As2 B1 Cs3 in C2/c | HSE06 | computed minimum direct energy gap 2.39 eV
LiCu3Sn2O6 in C2/m | HSE06 | computed minimum direct energy gap 2.03 eV | computed energy gap including spin-orbit interaction 2.02 eV [measured: LiCu3Sn2O6 (C2/c): band gap 2.2 eV (powder, diffuse reflectance at room temperature)]
Cd1 P4 Zn1 in Pc | HSE06 | computed minimum direct energy gap 2.44 eV
Be2 O4 Sn1 in R-3 | HSE06 | computed minimum direct energy gap 4.33 eV | computed energy gap including spin-orbit interaction 4.33 eV
3C-AlN | HSE06 | computed minimum direct energy gap 5.58 eV | crystal density 3.27 g/cm^3 | energy above the lowest-energy combination of other phases 26 meV/atom [measured: AlN (F-43m): smallest direct gap 5.93 eV (film, spectroscopic ellipsometry); AlN (wurtzite, P63mc): density 3.26 g/cm³ (300 K)]
CsBC7 in P63/mmc | GGA-PBEsol | computed minimum direct energy gap 0.49 eV | computed energy gap including spin-orbit interaction 0.47 eV
F1 La1 O5 Sc2 Sr1 in Cmc2_1 | HSE06 | computed minimum direct energy gap 5.79 eV | computed energy gap including spin-orbit interaction 5.74 eV
Ga3 In1 Te4 in P2/m | HSE06 | computed minimum direct energy gap 1.45 eV | computed energy gap including spin-orbit interaction 1.37 eV
O5 S1 Sn1 in Pnna | HSE06 | computed minimum direct energy gap 4.74 eV | computed energy gap including spin-orbit interaction 4.75 eV | crystal density 3.33 g/cm^3 | energy above the lowest-energy combination of other phases 23 meV/atom
Ag2GeS3 in Cmc21 | HSE06 | computed minimum direct energy gap 1.86 eV | computed energy gap including spin-orbit interaction 1.68 eV | crystal density 4.69 g/cm^3 | energy above the lowest-energy combination of other phases -8 meV/atom [measured: smallest direct gap 2.13 eV (powder, UV-vis diffuse reflectance), band gap 2.04 eV (powder, UV-vis diffuse reflectance), density 4.82 g/cm³ (orthorhombic, experimental)]
Ni1 O6 Si1 Te1 in P312 | HSE06 | computed minimum direct energy gap 5.25 eV | crystal density 5.70 g/cm^3 | energy above the lowest-energy combination of other phases 77 meV/atom
KNbSe2 in Cm | HSE06 | computed minimum direct energy gap 1.45 eV | computed energy gap including spin-orbit interaction 1.33 eV
realgar (As4S4) in P2_1/c | HSE06 | computed minimum direct energy gap 2.55 eV | computed energy gap including spin-orbit interaction 2.53 eV [measured: band gap 2.4 eV (single crystal, photoconductivity threshold)]
SrLaMgTaO6 in P21 | HSE06 | computed minimum direct energy gap 5.98 eV | crystal density 6.91 g/cm^3 | energy above the lowest-energy combination of other phases -12 meV/atom
Ag7CmNbV7O8F32 in P1 | HSE06 | computed minimum direct energy gap 1.04 eV
Mg2 O7 V2 in C2/c | HSE06 | computed minimum direct energy gap 4.85 eV
TbMgAlTe4 in Pnma | HSE06 (remark: 4f levels left out) | computed minimum direct energy gap 1.85 eV | computed energy gap including spin-orbit interaction 1.59 eV
Na5WSbSe2S6 in I-4 | HSE06 | computed minimum direct energy gap 2.52 eV
Ge2 O6 Ti1 in C2 | HSE06 | computed minimum direct energy gap 6.18 eV | computed energy gap including spin-orbit interaction 6.12 eV | crystal density 3.38 g/cm^3 | energy above the lowest-energy combination of other phases 28 meV/atom
Ga7Se10 in C2 | HSE06 | computed minimum direct energy gap 2.42 eV | computed energy gap including spin-orbit interaction 2.35 eV
Cu1 I1 Si1 Sr2 in P6_3/mmc | HSE06 | computed minimum direct energy gap 0.70 eV
Nb3 O10 V1 in P2_1/c | HSE06 | computed minimum direct energy gap 3.10 eV
Mg3 Mo6 O16 Rb2 in P-3m1 | HSE06 | computed minimum direct energy gap 1.69 eV
Cl4 Lu2 S1 in P-1 | HSE06 | computed minimum direct energy gap 4.74 eV
Zn5SeS4 in I-4 | HSE06 | computed minimum direct energy gap 3.21 eV
La2W3O12 in P-421m | HSE06 | computed minimum direct energy gap 5.95 eV | crystal density 5.18 g/cm^3 | energy above the lowest-energy combination of other phases -26 meV/atom [measured: La2W3O12 (C2/c): density 6570 kg/m³]
FeSi14H12 in P3 | HSE06 | computed minimum direct energy gap 2.25 eV
Na3 O7 Si2 Tm1 in P6_3 | HSE06 (remark: 4f levels left out) | computed minimum direct energy gap 5.78 eV
LuAl3C3 in R3m | HSE06 | computed minimum direct energy gap 1.90 eV | computed energy gap including spin-orbit interaction 0.82 eV
Bi2 Ca1 Na6 O10 Sr1 in C2 | HSE06 | computed minimum direct energy gap 3.10 eV | computed energy gap including spin-orbit interaction 3.02 eV
Ca4 O10 Ti3 in Pmc2_1 | HSE06 | computed minimum direct energy gap 4.06 eV | crystal density 3.90 g/cm^3 | energy above the lowest-energy combination of other phases 17 meV/atom
In1 S1 Si1 in R-3m | HSE06 | computed minimum direct energy gap 1.61 eV | computed energy gap including spin-orbit interaction 1.61 eV